DFT results

Compound & Symmetry & Case & Theory & Result & experiment \\
\hline
CsCl-type InRh & No. 221 & - & PET-OMAD-S (machine-learned potential) & VRH shear modulus G 31.84 GPa; polycrystalline Young's modulus (Hill) 89.49 GPa; elastic modulus C$_{11}$ 165.1 GPa; elastic modulus C$_{12}$ 153.6 GPa; elastic modulus C$_{44}$ 80.62 GPa; Poisson's ratio ν$_{H}$ in the Hill approximation 0.405 & - \\
2H-tin disulfide & No. 164 & ε$_{biax}$ = -1% in the (0001) plane & PBE+D3(BJ) & VRH shear modulus G 23.42 GPa; polycrystalline Young's modulus (Hill) 58.19 GPa; elastic modulus C$_{11}$ 134.4 GPa; elastic modulus C$_{12}$ 35.90 GPa; elastic modulus C$_{13}$ 13.89 GPa & - \\
ordered Cd$_{0.5}$Mg$_{0.5}$Se & No. 160 & - & DFT (PBEsol) & VRH shear modulus G 15.10 GPa; polycrystalline Young's modulus (Hill) 41.16 GPa; elastic modulus C$_{11}$ 75.75 GPa; elastic modulus C$_{12}$ 40.37 GPa; elastic modulus C$_{13}$ 34.82 GPa & - \\
ZnBe$_{3}$Te$_{4}$ & No. 215 & - & PET-OMAD-S (machine-learned potential) & VRH shear modulus G 35.73 GPa; polycrystalline Young's modulus (Hill) 88.22 GPa; highest zone-center phonon frequency of the computed cell 505.3 cm-1; ZnTe–BeTe mixing energy (F-43m endmembers as reference) 14.50 meV per atom; Poisson's ratio ν$_{H}$ in the Hill approximation 0.235; polycrystalline longitudinal sound velocity 4.404 km/s & - \\
TiGeO$_{4}$ & No. 65 & - & DFT (PBEsol) & VRH shear modulus G 122.7 GPa; polycrystalline Young's modulus (Hill) 311.9 GPa; Poisson's ratio ν$_{H}$ in the Hill approximation 0.271; polycrystalline longitudinal sound velocity 8.699 km/s; isotropic aggregate V$_{S}$ 4.874 km/s; elastic-constant Debye temperature T$_{D}$ 752.5 K & - \\
beryllium (Be) & No. 194 & - & PET-OMAD-S (machine-learned potential) & VRH shear modulus G 133.7 GPa; polycrystalline Young's modulus (Hill) 292.1 GPa; elastic modulus C$_{11}$ 280.2 GPa; elastic modulus C$_{12}$ 39.33 GPa; elastic modulus C$_{13}$ 32.12 GPa; elastic modulus C$_{33}$ 308.4 GPa & shear modulus 145 GPa (hcp, polycrystal, 298 K, hot extruded from powder, textured, torsion test), Young's modulus 300 GPa (bulk), C11 296.4 GPa (hexagonal, single crystal, 225 K), C12 26.7 GPa (hcp, single crystal, 298 K), C13 14 GPa (hcp, single crystal), C33 356.7 GPa (single crystal, 300 K) \\
ordered InSb$_{0.25}$P$_{0.75}$ & No. 215 & - & DFT (PBEsol) & VRH shear modulus G 27.55 GPa; polycrystalline Young's modulus (Hill) 71.41 GPa; highest zone-center phonon frequency of the computed cell 295.6 cm-1; InP–InSb mixing energy (F-43m endmembers as reference) 41.39 meV per atom; Poisson's ratio ν$_{H}$ in the Hill approximation 0.296; Vickers hardness predicted by an empirical model 4.160 GPa & - \\
PbSr$_{3}$Te$_{4}$ & No. 221 & - & PET-OMAD-S (machine-learned potential) & VRH shear modulus G 19.93 GPa; polycrystalline Young's modulus (Hill) 50.19 GPa; highest zone-center phonon frequency of the computed cell 131.3 cm-1; Poisson's ratio ν$_{H}$ in the Hill approximation 0.259; polycrystalline longitudinal sound velocity 3.267 km/s; isotropic aggregate V$_{S}$ 1.862 km/s & - \\
hexagonal diamond silicon & No. 194 & - & DFT (PBEsol) & VRH shear modulus G 60.03 GPa; polycrystalline Young's modulus (Hill) 148.5 GPa; energy difference ΔE relative to the diamond-type (A4) structure 9.50 meV per atom; Poisson's ratio ν$_{H}$ in the Hill approximation 0.237; Vickers hardness predicted by an empirical model 9.064 GPa & Si (Fd-3m): shear modulus 63.7 GPa (300 K, sqrt(C44(C11-C12)/2) from single-crystal constants); Si (diamond, Fd-3m): Young's modulus 169 GPa (298 K, in the (111) plane), Poisson's ratio 0.22 (single crystal), Knoop hardness 1150 kgf/mm², or 11.28 GPa (300 K) \\
galena (lead sulfide) & No. 225 & geometry optimized from Pmmn & PET-OMAD-S (machine-learned potential) & VRH shear modulus G 25.23 GPa; polycrystalline Young's modulus (Hill) 65.33 GPa; elastic modulus C$_{11}$ 135.8 GPa; elastic modulus C$_{12}$ 11.50 GPa; elastic modulus C$_{44}$ 12.30 GPa; energy relative to the rock-salt phase 0.25 meV per atom & shear modulus 34.3 GPa (isotropic-solid value), Young's modulus 70.2 GPa (rock salt, ultrasonic sound velocity), C11 127 GPa (rock salt, 300 K), C12 29.8 GPa (galena, single crystal, 298 K), C44 23 GPa (300 K) \\
griceite (lithium fluoride) & - & - & DFT-LDA & VRH shear modulus G 62.08 GPa; polycrystalline Young's modulus (Hill) 150.6 GPa; elastic modulus C$_{11}$ 161.2 GPa; elastic modulus C$_{12}$ 50.50 GPa; elastic modulus C$_{44}$ 67.02 GPa; Poisson's ratio ν$_{H}$ in the Hill approximation 0.213 & shear modulus 45.8 GPa (single crystal, geometric mean [C44(C11-C12)/2]^1/2 from single-crystal stiffnesses), Young's modulus 91 GPa, C11 111 GPa (rock-salt, single crystal, 293 K), C12 47.67 GPa (NaCl type, single crystal, 298 K, adiabatic), C44 63 GPa (rock-salt, single crystal, 293 K), Poisson's ratio 0.225 \\
HgZnSSe & R3m & - & PET-OMAD-S (machine-learned potential) & VRH shear modulus G 20.83 GPa; polycrystalline Young's modulus (Hill) 55.85 GPa; elastic modulus C$_{11}$ 85.50 GPa; elastic modulus C$_{12}$ 39.47 GPa; elastic modulus C$_{13}$ 41.90 GPa; elastic modulus C$_{33}$ 113.3 GPa & - \\
C49 titanium disilicide & No. 63 & - & PET-OMAD-S (machine-learned potential) & VRH shear modulus G 99.31 GPa; polycrystalline Young's modulus (Hill) 238.4 GPa; Poisson's ratio ν$_{H}$ in the Hill approximation 0.200; polycrystalline longitudinal sound velocity 8.002 km/s; isotropic aggregate V$_{S}$ 4.899 km/s; elastic-constant Debye temperature T$_{D}$ 669.4 K & TiSi2 (C49, Cmcm): Young's modulus 142 GPa (film, wafer curvature); TiSi2 (Cmcm): Poisson's ratio 0.27 (film, substrate curvature and X-ray diffraction); TiSi2 (Fddd): shear modulus 115 GPa, longitudinal speed of sound 8.63 km/s (at room temperature, from the elastic constants, on a single crystal), transverse speed of sound 5.34 km/s (at room temperature, from the elastic constants, on a single crystal), Debye temperature 662 K (single crystal, calorimetric, T^3 term of the specific heat) \\
ordered MoAs$_{0.5}$P$_{0.5}$ & No. 187 & - & PET-OMAD-S (machine-learned potential) & VRH shear modulus G 104.3 GPa; polycrystalline Young's modulus (Hill) 266.8 GPa; elastic modulus C$_{11}$ 278.1 GPa; elastic modulus C$_{12}$ 118.8 GPa; elastic modulus C$_{13}$ 165.0 GPa; elastic modulus C$_{33}$ 407.7 GPa & - \\
HfNbC2 & P4/mmm & - & PET-OMAD-S (machine-learned potential) & VRH shear modulus G 160.0 GPa; polycrystalline Young's modulus (Hill) 396.6 GPa; elastic modulus C$_{11}$ 460.4 GPa; elastic modulus C$_{12}$ 203.3 GPa; elastic modulus C$_{13}$ 95.73 GPa; elastic modulus C$_{33}$ 573.6 GPa & - \\
defect chalcopyrite cadmium gallium selenide & No. 82 & - & PET-OMAD-S (machine-learned potential) & VRH shear modulus G 19.90 GPa; polycrystalline Young's modulus (Hill) 50.29 GPa; elastic modulus C$_{11}$ 52.00 GPa; elastic modulus C$_{12}$ 22.46 GPa; elastic modulus C$_{13}$ 29.43 GPa; elastic modulus C$_{33}$ 53.02 GPa & - \\
cubic gallium antimonide & - & - & DFT (PBEsol) & VRH shear modulus G 30.54 GPa; polycrystalline Young's modulus (Hill) 76.50 GPa; elastic modulus C$_{11}$ 80.21 GPa; elastic modulus C$_{12}$ 37.08 GPa; elastic modulus C$_{44}$ 38.56 GPa; Poisson's ratio ν$_{H}$ in the Hill approximation 0.252 & shear modulus 35.4 GPa (zincblende, isotropic polycrystal average), Young's modulus 76 GPa (cubic, 298 K), C11 88.42 GPa (zincblende, 298 K), C12 40.4 GPa (cubic, 298 K), C44 43.3 GPa (zincblende, single crystal), Poisson's ratio 0.31 (zincblende) \\
Zr$_{2}$HfN$_{3}$ & No. 164 & - & SevenNet-0 (machine-learned potential) & VRH shear modulus G 97.66 GPa; polycrystalline Young's modulus (Hill) 261.2 GPa; elastic modulus C$_{11}$ 392.5 GPa; elastic modulus C$_{12}$ 195.9 GPa; elastic modulus C$_{13}$ 217.0 GPa; elastic modulus C$_{33}$ 363.6 GPa & - \\
OsZr & No. 221 & - & PET-OMAD-S (machine-learned potential) & VRH shear modulus G 93.59 GPa; polycrystalline Young's modulus (Hill) 243.8 GPa; elastic modulus C$_{11}$ 348.7 GPa; elastic modulus C$_{12}$ 134.1 GPa; elastic modulus C$_{44}$ 85.44 GPa; Poisson's ratio ν$_{H}$ in the Hill approximation 0.302 & - \\
delafossite copper aluminum oxide & No. 166 & at a pressure of 8 GPa & DFT (PBEsol) & VRH shear modulus G 84.37 GPa; polycrystalline Young's modulus (Hill) 223.9 GPa; elastic modulus C$_{11}$ 347.8 GPa; elastic modulus C$_{12}$ 97.15 GPa; elastic modulus C$_{13}$ 117.3 GPa & - \\
RuOsAl2 & P4/mmm & - & PET-OMAD-S (machine-learned potential) & VRH shear modulus G 104.6 GPa; polycrystalline Young's modulus (Hill) 270.9 GPa; highest zone-center phonon frequency of the computed cell 369.0 cm-1; OsAl–RuAl mixing energy (Pm-3m endmembers as reference) 1.255 meV per atom; Poisson's ratio ν$_{H}$ in the Hill approximation 0.295; polycrystalline longitudinal sound velocity 5.775 km/s & - \\
TiWMoAl & F-43m & - & EAM (force field) & VRH shear modulus G 55.73 GPa; polycrystalline Young's modulus (Hill) 149.9 GPa; elastic modulus C$_{11}$ 207.5 GPa; elastic modulus C$_{12}$ 137.2 GPa; elastic modulus C$_{44}$ 75.94 GPa; Poisson's ratio ν$_{H}$ in the Hill approximation 0.344 & - \\
zinc-blende gallium phosphide & No. 216 & - & DFT (PBEsol) & VRH shear modulus G 53.06 GPa; polycrystalline Young's modulus (Hill) 131.8 GPa; elastic modulus C$_{11}$ 134.8 GPa; elastic modulus C$_{12}$ 60.56 GPa; elastic modulus C$_{44}$ 67.41 GPa & shear modulus 55.3 GPa (isotropic average of measured elastic constants), Young's modulus 142 GPa, C11 141.2 GPa (cubic ZnS structure), C12 63 GPa (293 K), C44 70.5 GPa (cubic, single crystal) \\
CsCl-type cesium bromide & - & - & PET-OMAD-S (machine-learned potential) & VRH shear modulus G 9.08 GPa; polycrystalline Young's modulus (Hill) 22.76 GPa; elastic modulus C$_{11}$ 30.14 GPa; elastic modulus C$_{12}$ 8.05 GPa; elastic modulus C$_{44}$ 7.96 GPa; Poisson's ratio ν$_{H}$ in the Hill approximation 0.254 & shear modulus 9 GPa (polycrystal, 260 K, Hill average computed from single-crystal elastic constants), Young's modulus 22 GPa, C11 31 GPa (single crystal, 293 K, ultrasonic), C12 8.07 GPa (CsCl type, single crystal, 298 K, adiabatic), C44 7.6 GPa (300 K), Poisson's ratio 0.26 (cubic, 293 K, polycrystal average from single-crystal data) \\
ordered In$_{0.5}$Al$_{0.5}$P & No. 115 & under uniaxial strain of -1.6% in the [110] direction & DFT (PBEsol) & VRH shear modulus G 38.05 GPa; polycrystalline Young's modulus (Hill) 98.14 GPa; elastic strain energy 1.243 meV per atom; uniaxial stress (+ tensile, − compressive) -1.069 GPa; Poisson's ratio ν$_{H}$ in the Hill approximation 0.290 & - \\
Si$_{2}$CSn & No. 42 & - & PET-OMat-S (machine-learned potential) & VRH shear modulus G 51.63 GPa; polycrystalline Young's modulus (Hill) 130.7 GPa; Poisson's ratio ν$_{H}$ in the Hill approximation 0.266; polycrystalline longitudinal sound velocity 6.287 km/s; isotropic aggregate V$_{S}$ 3.552 km/s; elastic-constant Debye temperature T$_{D}$ 441.1 K & - \\
zinc-blende ZnSe & F-43m & - & DFT (PBEsol) & VRH shear modulus G 28.72 GPa; polycrystalline Young's modulus (Hill) 75.18 GPa; elastic modulus C$_{11}$ 89.28 GPa; elastic modulus C$_{12}$ 53.73 GPa; elastic modulus C$_{44}$ 39.61 GPa & shear modulus 28.5 GPa (polycrystal), Young's modulus 70.3 GPa (polycrystal, CVD), C11 86.4 GPa (cubic), C12 48.8 GPa (298 K), C44 44.1 GPa (298 K) \\
ordered Cd$_{0.5}$Hg$_{0.5}$Se & No. 156 & - & DFT (PBEsol) & VRH shear modulus G 14.03 GPa; polycrystalline Young's modulus (Hill) 38.59 GPa; elastic modulus C$_{11}$ 71.57 GPa; elastic modulus C$_{12}$ 45.22 GPa; elastic modulus C$_{13}$ 37.14 GPa; elastic modulus C$_{33}$ 81.40 GPa & - \\
VTaTiC$_{2}$ & No. 160 & - & PET-OMAD-S (machine-learned potential) & VRH shear modulus G 116.6 GPa; polycrystalline Young's modulus (Hill) 294.5 GPa; elastic modulus C$_{11}$ 409.3 GPa; elastic modulus C$_{12}$ 96.08 GPa; elastic modulus C$_{13}$ 120.2 GPa; elastic modulus C$_{33}$ 372.0 GPa & - \\
TiNb3 & P4/mmm & - & PET-MAD-S 1.6 (machine-learned potential) & VRH shear modulus G 12.84 GPa; polycrystalline Young's modulus (Hill) 37.14 GPa; elastic modulus C$_{11}$ 144.0 GPa; elastic modulus C$_{12}$ 106.4 GPa; elastic modulus C$_{13}$ 103.0 GPa; elastic modulus C$_{33}$ 129.4 GPa & Ti0.25Nb0.75 (alloy, Im-3m): Young's modulus 104 GPa (298 K, dynamic impact) \\
Nb$_{2}$TaC$_{3}$ & No. 164 & - & PET-OMat-S (machine-learned potential) & VRH shear modulus G 165.2 GPa; polycrystalline Young's modulus (Hill) 417.5 GPa; elastic modulus C$_{11}$ 502.5 GPa; elastic modulus C$_{12}$ 171.7 GPa; elastic modulus C$_{13}$ 207.3 GPa; elastic modulus C$_{33}$ 468.7 GPa & - \\
wurtzite aluminum arsenide & - & - & PET-OMAD-S (machine-learned potential) & VRH shear modulus G 35.32 GPa; polycrystalline Young's modulus (Hill) 90.76 GPa; elastic modulus C$_{11}$ 121.8 GPa; elastic modulus C$_{12}$ 52.88 GPa; elastic modulus C$_{13}$ 35.53 GPa; elastic modulus C$_{33}$ 141.2 GPa & AlAs (F-43m): shear modulus 42.4 GPa, Young's modulus 116 GPa \\